Simulation summary

Compound; Space group; System; experiment; Functional; Remark; Result
Sr₂GaVO₆; Fm3̄m; chlorine substitutional on oxygen, on 1 of 24 sublattice sites; -; optB88-vdW; -; "total spin magnetic moment of the cell 1.001 μB; largest atomic spin magnetic moment 0.869 μB"
KCuH3; I4/mcm; Ba substituting for K, 1 in 8; -; GGA-PBE; doubtful: it includes the strain energy of another functional's geometry; substitution energy E_sub -1.5 eV
Ti₃AlC; R3̄m; phosphorus substitutional on carbon, on 1 of 7 sublattice sites; -; r²SCAN; -; substitution energy E_sub 1.7 eV
Mo; Im-3m; (110) surface, 8.9 Å film; work function = 4.95 eV ((110) face); r2SCAN+D3(BJ)-ATM+SOC; -; vacuum work function 4.7 eV